First-principles data

Within hybrid DFT (HSE06), TaAgCo2 [P4/mmm, No. 123] (on the lattice of TaAgAl2) is found to have a computed band gap of 0.00 eV.
Mg2Hg4Se5S [Cm, No. 8] (+1.5% biaxial strain in the (100) plane) was studied in hybrid DFT (HSE06), where its computed band gap equals 1.04 eV.
Within GW (G0W0@r²SCAN), Ba3HfZr2O9 [P-3m1, No. 164] (+2.25% shear strain between [0001] and [11-20]) is found to have a computed band gap of 4.84 eV.
Sr2HfO4 [Pbam, No. 55] was studied in r²SCAN0+SOC, where its computed band gap equals 6.04 eV.
BaSeO3 [P21/m, No. 11] was studied in HLE16, where its computed band gap equals 4.82 eV.
Within DFT (PBEsol), K2MgBrClI2 [Immm, No. 71] is found to have a computed band gap of 3.42 eV.
Within DFT (PBEsol), Ni9CuAg2 [C2/m, No. 12] (remark: doubtful: it relaxed to a cell whose proportions differ from the given one's by over 8%) is found to have a computed band gap of 0.00 eV.
Within PBEsol+DMFT, FeIn [P4/mmm, No. 123] is found to have a computed band gap of 0.00 eV.
AlTaO4 [P2/c] (on the lattice of AlVO4) was studied in DFT (r2SCAN), where its computed band gap equals 4.30 eV.
MgBe2As2 [P-3m1] was studied in r²SCANh, where its computed band gap equals 1.28 eV.
Within HSEsol, ZnGa3Y4 [Imm2, No. 44] is found to have a computed band gap of 0.00 eV.
Cs2Bi2O5 [P1, No. 1] (-2.25% uniaxial strain along [100], other dimensions held) was studied in HSEsol, where its computed band gap equals 2.82 eV.
LaNi2In2B [P4/mmm] was studied in DFT (PBEsol), where its computed band gap equals 0.00 eV.
Sr5MgSe5S [Cm, No. 8] was studied in HISS, where its computed band gap equals 3.55 eV.
Ni3V2O8 [P-1] was studied in evGW0@r²SCAN, where its computed band gap equals 2.88 eV. When Ni3V2O8 (Kagome staircase, Cmce) is measured, the band gap is 2.29 eV (single crystal, 300 K, optical absorption).
RbLi2SeCl [I4mm] (on the lattice of CsLi2SeCl) was studied in SCAN+rVV10, where its computed band gap equals 3.24 eV.
KAgGa2S4 [I-42m, No. 121] was studied in hybrid DFT (HSE06), where its computed band gap equals 2.08 eV.
Within hybrid DFT (HSE06), GaAl2BP4 [R3m, No. 160] is found to have a computed band gap of 1.85 eV.
Sr3Al2As4 [C2/c, No. 15] was studied in HISS, where its computed band gap equals 2.06 eV.
SnC [P42/mnm] was studied in hybrid DFT (HSE06), where its computed band gap equals 1.85 eV.
Within DFT (PBEsol), Sc4Sb3S [Cmmm, No. 65] (on the lattice of Sc4As3S) is found to have a computed band gap of 0.00 eV.
Within r²SCAN+SOC, Ti2PtAl3 [Cmmm, No. 65] is found to have a computed band gap of 0.00 eV.
Within r²SCAN0, chalcopyrite MgSiN2 (at 20 GPa) is found to have a computed band gap of 6.05 eV. In experiments on MgSiN2 (wurtzite-type superstructure, orthorhombic, Pna21) at ambient pressure, the band gap is 5.6 eV (powder, X-ray absorption and emission spectroscopy).
Within HSE03, SrLa2Ag [P4mm] is found to have a computed band gap of 0.00 eV.
LaCoSi2 [Cmcm, No. 63] was studied in HSE12s, where its computed band gap equals 0.00 eV.
Within DFT (PBEsol), ScCuOTe [P4/nmm, No. 129] is found to have a computed band gap of 0.56 eV.
Within PBE0, sphalerite-type CdSe (-1% biaxial strain in the (110) plane) is found to have a computed band gap of 1.87 eV. In the lab, unstrained CdSe (zincblende, F-43m) shows a band gap of 1.7 eV (300 K).
Mg3N2 [R-3c, No. 167] (+1% uniaxial strain along [0001]) was studied in DD-PBE0, where its computed band gap equals 2.36 eV. In the lab, unstrained Mg3N2 (Ia-3) shows a band gap of 2.8 eV.
MgCd3S4 [Pmm2, No. 25] was studied in hybrid DFT (HSE06), where its computed band gap equals 2.57 eV.
Within hybrid DFT (HSE06), SrAg2S2 [I4/mmm, No. 139] is found to have a computed band gap of 1.55 eV.
BeZn4SSe4 [R3m, No. 160] was studied in DFT (PBEsol), where its computed band gap equals 1.59 eV.
Be2Al2Si2P5N [P1, No. 1] was studied in M08-HX, where its computed band gap equals 3.95 eV.